{"compound": "SnAg2Ca2", "space_group": "No. 15", "method": "r²SCAN", "shear modulus [GPa]": 20.1, "Young's modulus (Y) [GPa]": 53.4, "Poisson's ratio": 0.33, "calculated density [g/cm^3]": 5.57, "bulk modulus −V(∂P/∂V) [GPa]": 50.8, "universal anisotropy index A^U": 1.1}
{"compound": "Li2CuPdCl6", "space_group": "P1", "method": "HSE", "calculated lowest direct bandgap [eV]": 2.04}
{"compound": "Sn2OF2", "space_group": "C2/m", "method": "HSE", "calculated lowest direct bandgap [eV]": 3.37, "calculated band gap with SOC [eV]": 3.11, "calculated SOC-corrected minimum direct gap [eV]": 3.35}
{"compound": "Rh3PrC", "space_group": "No. 221", "method": "r²SCAN", "real part ε_1 of the complex permittivity for 633 nm light": 15, "imaginary permittivity ε″ at 633 nm": 20}
{"compound": "thallium tetrafluoroaluminate", "space_group": "No. 140", "method": "HSE", "calculated lowest direct bandgap [eV]": 5.42, "calculated band gap with SOC [eV]": 5.18, "calculated SOC-corrected minimum direct gap [eV]": 5.18}
{"compound": "Nb2CrB2", "space_group": "P4/mbm", "method": "r²SCAN", "single-crystal elastic constant C11 [GPa]": 523, "single-crystal elastic constant C12 [GPa]": 132, "single-crystal elastic constant C13 [GPa]": 152, "single-crystal elastic constant C33 [GPa]": 493, "single-crystal elastic constant C44 [GPa]": 229, "single-crystal elastic constant C66 [GPa]": 186}
{"compound": "MoVNbTa", "space_group": "No. 44", "method": "r²SCAN", "shear modulus [GPa]": 53.2, "Young's modulus (Y) [GPa]": 146, "Poisson's ratio": 0.37, "calculated density [g/cm^3]": 10.7, "bulk modulus −V(∂P/∂V) [GPa]": 191, "universal anisotropy index A^U": 1.3}
{"compound": "ZnPdY4", "space_group": "No. 216", "method": "r²SCAN", "yttrium 4d density of states at the Fermi energy per eV per yttrium atom": 0.89, "palladium 4d density of states at the Fermi energy per eV per palladium atom": 0.11, "zinc 3d density of states at the Fermi energy per eV per zinc atom": 0.011}
{"compound": "tetragonal indium(II) telluride", "method": "r2SCAN+rVV10", "shear modulus [GPa]": 15.5, "Young's modulus (Y) [GPa]": 38.7, "Poisson's ratio": 0.25, "calculated density [g/cm^3]": 6.28, "bulk modulus −V(∂P/∂V) [GPa]": 24.6, "universal anisotropy index A^U": 0.22, "experiment": "density = 6.29 g/cm³ (tetragonal), bulk modulus = 28.7 GPa (high-pressure diffraction)"}
{"compound": "Pu2H2IBr3", "space_group": "P3m1", "method": "r2SCAN+rVV10", "largest spin magnetic moment in an atom-centered sphere [Bohr magnetons]": 4.35}
{"compound": "Ni3Sr2", "space_group": "No. 64", "method": "r²SCAN", "σ_abs/V for a small spherical nanoparticle in water at λ = 400–700 nm [μm²/μm³]": 19, "σ_abs/V for a small spherical nanoparticle in water at λ = 700–1350 nm [μm²/μm³]": 5.2}
{"compound": "Hf5FeSn3", "space_group": "P63/mcm", "method": "r²SCAN", "hafnium 5d density of states at the Fermi energy per eV per hafnium atom": 0.80, "iron 3d density of states at the Fermi energy per eV per iron atom": 0.38, "tin 5s density of states at the Fermi energy per eV per tin atom": 0.009, "tin 5p density of states at the Fermi energy per eV per tin atom": 0.11}
{"compound": "MgZn2-type Mg2Dy", "method": "r²SCAN", "mean Bader basin volume V_Bader of Dy [Å3]": 26.4, "mean Bader basin volume V_Bader of Mg [Å3]": 23.6}
{"compound": "RbCs2Ge2Br7", "space_group": "No. 12", "method": "r2SCAN+rVV10", "formation energy from the elements [eV atom⁻¹]": -1.34}
{"compound": "CaSr2Si2", "space_group": "No. 71", "method": "r²SCAN", "nearest-neighbour Si–Si distance [angstrom]": 2.55, "shortest Ca–Si bond length [angstrom]": 3.11, "shortest Sr–Si bond length [angstrom]": 3.28}
{"compound": "GeH4", "space_group": "P212121", "method": "r2SCAN+rVV10", "calculated density [g/cm^3]": 1.98}
{"compound": "CuCeSrS4", "space_group": "No. 11", "method": "r²SCAN", "formation energy from the elements [eV atom⁻¹]": -1.66}
{"compound": "Fe2Tl2Cl7", "space_group": "No. 8", "method": "r2SCAN+U+rVV10", "shortest Fe–Cl bond length [angstrom]": 2.20, "shortest Tl–Cl bond length [angstrom]": 3.10}
{"compound": "NaBa3NbO6", "space_group": "R-3c", "method": "r²SCAN", "m_e* (DOS) [mₑ]": 2.6, "N_C (300 K) [cm⁻³]": 1e+20, "splitting between the lowest and second-lowest conduction bands [eV]": 0.35, "effective mass (holes) [mₑ]": 4.7, "m*_DOS,h [mₑ]": 11, "valence band effective density of states N_v at 300 K [cm⁻³]": 8.7e+20}
{"compound": "C6H10O3", "space_group": "No. 145", "method": "r2SCAN+rVV10 shifted to the HSE06 gap", "direct optical absorption onset E_onset at 1 μm⁻¹ [eV]": 6.39, "calculated excess of the optical onset over the energy gap [eV]": 0.12, "direct optical absorption onset E_onset at 10 μm⁻¹ [eV]": 6.51, "absorption coefficient at 589 nm from direct transitions [per μm]": 0.00, "theoretical maximum power conversion efficiency of a 0.5 μm thick solar cell from direct absorption [%]": 0.0}
{"compound": "In2Ba5Sb6", "space_group": "No. 55", "method": "r2SCAN+rVV10 shifted to the HSE06 gap", "refractive index n (λ → ∞)": 3.40, "electronic dielectric constant": 11.6, "optical constant n at 589 nm": 3.80, "Δn(λ → ∞)": 0.271, "optical birefringence at 589 nm": 0.257, "direct optical absorption onset E_onset at 1 μm⁻¹ [eV]": 0.94}
{"compound": "Ta3GeN", "space_group": "Cmcm", "method": "r²SCAN", "single-crystal elastic constant C11 [GPa]": 349, "single-crystal elastic constant C12 [GPa]": 174, "single-crystal elastic constant C13 [GPa]": 204, "single-crystal elastic constant C22 [GPa]": 336, "single-crystal elastic constant C23 [GPa]": 187, "single-crystal elastic constant C33 [GPa]": 459}
{"compound": "CrRbCl3", "space_group": "No. 15", "method": "r2SCAN+U+rVV10", "occupation n_4p per Rb atom": 6.0, "occupied Rb 4p band center relative to the valence band maximum [eV]": -10.86, "occupation n_3d per Cr atom": 4.6, "occupied Cr 3d band center relative to the valence band maximum [eV]": -2.10, "occupation n_3p per Cl atom": 5.6, "occupied Cl 3p band center relative to the valence band maximum [eV]": -3.82}
{"compound": "AlLa2SrN", "space_group": "No. 123", "method": "r2SCAN+rVV10", "strontium electric field gradient (V_zz) [×10²¹ V/m²]": -11.8, "η of the EFG at Sr": 0.00, "modulus of the strontium nuclear quadrupole coupling e²Qq/h [MHz]": 86.9, "highest-frequency Sr NQR line [MHz]": 14.5, "lanthanum electric field gradient (V_zz) [×10²¹ V/m²]": -28.3, "η of the EFG at La": 0.11}